formula, symmetry, experimental value, functional, mean atomic volume [Å³/atom]
TbAuCd, "P-62m, no. 189", -, r2SCAN, 22.6
Fe3C, P6322, "Fe3C (Pnma): volume = 9.68 Å³/atom (180 K, diffraction)", r2SCAN, 10.2
ordered TiGe0.75Si0.25, "P21/m, no. 11", -, r2SCAN, 15.6
MoSi2-type Au2Al, -, -, r2SCAN+rVV10, 16.2
YNiGa, "Pnma, no. 62", -, r2SCAN, 17.8
Ba24RhSn7O40, "I-4, no. 82", -, r2SCAN, 19.0
MoCr7, "R-3m, no. 166", -, r2SCAN, 13.3
ordered Sr2Ta0.125Nb0.875O3N, "Amm2, no. 38", -, r2SCAN, 14.8
Ir2Pd3, R-3m, -, r2SCAN, 14.6
LaSm3, "P63/mmc, no. 194", -, r2SCAN, 35.9
Ti3Ga2N, "P4132, no. 213", -, r2SCAN, 13.3
FePt2, "I4/mmm, no. 139", -, r2SCAN, 14.4
Pd3Bi2As, Cmc21, -, r2SCAN, 20.5
LaAg, "Pm-3m, no. 221", volume = 26.58 Å³/atom (diffraction), LDA, 25.5
ScSbS3, "R3m, no. 160", -, optB86b-vdW, 22.6
Ti2TaTl, "Cmcm, no. 63", -, r2SCAN, 18.2
Ba2CuO3, "Immm, no. 71", -, r2SCAN, 17.0
CaMo2O4, I41/amd, -, r2SCAN+U, 12.8
zinc pyroarsenate, "C2/c, no. 15", "volume = 12.13 Å³/atom (240 K, diffraction)", r2SCAN, 12.2
Rb5NdO4, "Pmmn, no. 59", -, r2SCAN, 26.0
ordered SbTe0.5S2.5, "P21/m, no. 11", -, r2SCAN+rVV10, 28.1
FeSi15(CN2)8N16, "P1, no. 1", -, r2SCAN0, 13.0
3C-silicon carbide, "F-43m, no. 216", volume = 10.35 Å³/atom (diffraction), HSEsol, 10.2
α-AgSbS2, C2/c, volume = 23.17 Å³/atom (diffraction), r2SCAN+rVV10, 23.2